Calculated properties

Crystal, Symmetry, System, Functional, Remark, Result, expt.
Mg3La, Fm-3m, -, r²SCAN, -, cell volume per atom 26.4 Å^3/atom, volume 26.29 Å³/atom (diffraction)
Ga₂HfSb₂Ti, Imma, -, r²SCAN, -, cell volume per atom 20.3 Å^3/atom, -
CdIn₂O₆Zn₂, R3m, "biaxial ε_∥ = +3%, (112̄0) plane", HSE, -, calculated lowest direct bandgap 1.842 eV; mean in-plane stress (negative in compression) 5.604 GPa, -
Ge₂Mn₃Sn, P6/mmm, -, GGA-PBEsol, -, polycrystalline shear wave velocity 3.390 km/s; Debye temperature from elastic wave velocities 449.9 K, -
BeKSb, P6̄m2, -, PBEsol on HSE06 bands + SOC, doubtful, "electron mobility averaged over all directions at 300 K 89.88 cm² V⁻¹ s⁻¹; electron mobility (⊥ c, 300 K) 103.5 cm² V⁻¹ s⁻¹; electron mobility parallel to c at 300 K 62.59 cm² V⁻¹ s⁻¹; hole mobility at 300 K averaged over x, y and z 108.0 cm² V⁻¹ s⁻¹; μ_h in the basal plane at 300 K 157.4 cm² V⁻¹ s⁻¹; μ_h along c at 300 K 9.289 cm² V⁻¹ s⁻¹", -
NiPtSi, P4/nmm, -, PBEsol+DMFT, -, largest paramagnetic-state d-shell local moment at long times 0.000 Bohr magnetons; max. d-shell μ_inst 0.948 Bohr magnetons; quasiparticle mass enhancement 1.084, -
AlAs₄In₃, R3m, under uniaxial strain of +1.6% in the [112̄0] direction, HSE, -, calculated lowest direct bandgap 0.719 eV; energy difference ΔE with respect to the unstrained lattice 1.842 meV/atom; uniaxial tensile stress (negative in compression) 1.358 GPa, -
AgIn₂Zn, Amm2, -, optB88-vdW, -, N(E) within ~0.2 eV of E_F 0.335 states/eV per atom; mean carrier speed at the Fermi energy 11.10 10⁵ m/s, -
SSeSnZn, P2/m, -, r2SCAN-L, -, formation energy per atom -0.44 eV/atom, -
CHf₃N₃Ti, Pmmm, -, HSE, doubtful: it includes the strain energy of another functional's geometry, formation energy per atom -1.70 eV/atom, -
α-SrSiO3, C2/c, -, GW (G0W0 from PBEsol), -, calculated VBM–CBM gap 7.07 eV, -
La4Au3Li, P4/mmm, -, PET-OMat-S (machine-learned potential), without LO-TO splitting, highest-frequency Γ mode without LO–TO splitting 264 cm^-1, -
L12 InNi₃, -, under uniaxial strain of -2.4% in the [001] direction, HSE, -, calculated VBM–CBM gap 0.00 eV, "unstrained InNi3 (P63/mmc): band gap 0 eV (a metal, no gap)"
H₂HfSe, R3m, -, TM, -, cell volume per atom 11.7 Å^3/atom, -
HfPd2In, Fm-3m, -, HISS, without LO-TO splitting, highest-frequency Γ mode without LO–TO splitting 156 cm^-1, -
ScPt5Si, P4/mmm, -, rSCAN, doubtful: it includes the strain energy of another functional's geometry, formation energy per atom -0.99 eV/atom, -
CScTeY, P3̄m1, fixed YScCSe cell, AM05, -, calculated VBM–CBM gap 0.00 eV, -
Ge₇Sn₉, P3m1, -, PET-OMat-S (machine-learned potential), without LO-TO splitting, highest-frequency Γ mode without LO–TO splitting 235 cm^-1, -
CuIr₂Sc₃, P4/mmm, -, r²SCAN, -, cell volume per atom 16.8 Å^3/atom, -
MgZn3Y2Si4, Fmmm, -, HSE, -, N(E) within ~0.4 eV of E_F 0.239 states/eV per atom; highest Gamma-point phonon wavenumber of the calculated cell 487.7 cm^-1, -
BaO₄Sr₃, Pm3̄m, P = 6 GPa, rigid-ion Morse (force field), -, cell volume per atom 16.8 Å^3/atom, -
AlO₆Sc₃, R3̄, -, GGA-PBEsol, -, B_0 189 GPa, -
Cr₂MoPt₃Rh₆, C2/m, -, DFT-LDA, -, magnetization M 0.35 μB/atom, -
NiCo4, I4/m, -, GGA-PBEsol, -, cell volume per atom 10.4 Å^3/atom, -
CaAlGaSe4, Ama2, -, GGA-PBEsol, -, formation energy per atom -1.09 eV/atom, -
Na₂Rh, Fm3̄m, -, optPBE-vdW, -, formation energy per atom 0.67 eV/atom, -
PtPd, Pmmn, -, vdW-DF-cx, -, N(E) within ~0.2 eV of E_F 1.943 states/eV per atom; mean carrier speed at the Fermi energy 2.644 10⁵ m/s, -
BCu₂GaSe₄, I4̄, -, GGA-PBEsol, doubtful, static ε_r 12.5, -
InPd, Pm3̄m, "biaxial ε_∥ = -2%, (111) plane", r²SCAN, -, N(E) within ~0.2 eV of E_F 0.303 states/eV per atom; mean carrier speed at the Fermi energy 11.42 10⁵ m/s; energy difference ΔE with respect to the unstrained lattice 9.524 meV/atom; mean in-plane stress (negative in compression) -4.689 GPa, -
HfSSe₃Sn, Cm, -, HSE06+D3(BJ), -, calculated lowest direct bandgap 1.696 eV; m_h* (harmonic average over directions) 0.586 m_e, -
CdI2-type HfSe₂, -, P = 1 GPa, HSE06+D3(BJ), -, cell volume per atom 23.2 Å^3/atom, -
MnMoN2, P63/mmc, -, r²SCAN, not the ground state; without LO-TO splitting, highest-frequency Γ mode without LO–TO splitting 686 cm^-1, -